Task: estimate the PBEsol result for Ag2FeSnS4 (Fmm2) (remark: doubtful: the gap is so narrow that the bands may be crossed or inverted).
Answer: computed bandgap 0.0 eV

Q: What does HSE06 give for InTeS (P21/c)?
A: The computed bandgap is 0.0 eV.

Q: What does HSE06 give for monoclinic La3Cu2Li4 (C2/m, No. 12)?
A: The computed bandgap is 0.0 eV.

Q: What does HSE06+D3 give for triclinic C4H10N4O2 (P-1, No. 2)?
A: The computed bandgap is 6.4 eV.

Q: What does LDA give for rhombohedral NaHgN3O6 (R3, No. 146)?
A: The computed bandgap is 1.1 eV.

Task: estimate the HSE06+D3 result for SeO2 (P212121) (at 3 GPa).
Answer: computed bandgap 4.9 eV

Task: estimate the r²SCAN result for tetragonal Cd2Hg2ZnSe5 (I-4m2, No. 119) (-2% uniaxial strain along [001]).
Answer: computed bandgap 0.3 eV

Q: What does PBEsol give for orthorhombic In4GaB2P7 (Imm2, No. 44) (remark: doubtful: the gap is so narrow that the bands may be crossed or inverted)?
A: The computed bandgap is 0.1 eV.

Task: estimate the PBEsol result for tetragonal Sr2HfNiO6 (P4/mmm, No. 123) (-1.5% biaxial strain in the (110) plane).
Answer: computed bandgap 0.0 eV

Q: What does r2SCANh give for pyrite-type GeN2 (-2% uniaxial strain along [111])?
A: The computed bandgap is 3.9 eV.

Task: estimate the HSE06+D3(BJ) result for trigonal Ga7AlTe2Se6 (P3m1, No. 156) (+2% uniaxial strain along [1-100]).
Answer: computed bandgap 1.4 eV

Q: What does PBEsol give for orthorhombic TiSi3C4 (Amm2, No. 38)?
A: The computed bandgap is 1.4 eV.

When Ti2Co (Fd-3m) is measured, the band gap is 0 eV (a metal, no gap).
Q: What does MS-B86bl give for tetragonal Ti2Co (I4/mcm, No. 140)?
A: The computed bandgap is 0.0 eV.

Task: estimate the HSEsol result for monoclinic Ga2Al2AsSb3 (C2, No. 5).
Answer: computed bandgap 1.2 eV

Task: estimate the M08-HX result for monoclinic Rb2TiBr4I2 (C2/m, No. 12).
Answer: computed bandgap 5.1 eV

Task: estimate the SCAN result for PtNi3Si2 (P-6m2) (at 4.5 GPa).
Answer: computed bandgap 0.0 eV

Task: estimate the PBEsol result for CrPt2 (Cm) (remark: doubtful).
Answer: computed bandgap 0.0 eV

Q: What does vdW-DF-cx give for triclinic InSeO3F (P-1, No. 2)?
A: The computed bandgap is 3.0 eV.

Task: estimate the vdW-DF result for monoclinic AsTe2 (C2/m, No. 12).
Answer: computed bandgap 0.3 eV

Task: estimate the evGW@r2SCAN result for C8H6Se2 (P21/c) (on the lattice of C8H6S2).
Answer: computed bandgap 4.3 eV

Task: estimate the r2SCAN+rVV10 result for Ni5LiP (P4/mmm) (+4.5% uniaxial strain along [110]).
Answer: computed bandgap 0.0 eV

Q: What does HSE06 give for rhombohedral Mg3Be4STe6 (R3m, No. 160)?
A: The computed bandgap is 2.5 eV.

Q: What does r²SCAN give for Rb3NaAu2Sb2 (Pm) (on the lattice of K3NaAu2Sb2)?
A: The computed bandgap is 1.1 eV.

Task: estimate the optB88-vdW result for MnZn (P4/mmm).
Answer: computed bandgap 0.0 eV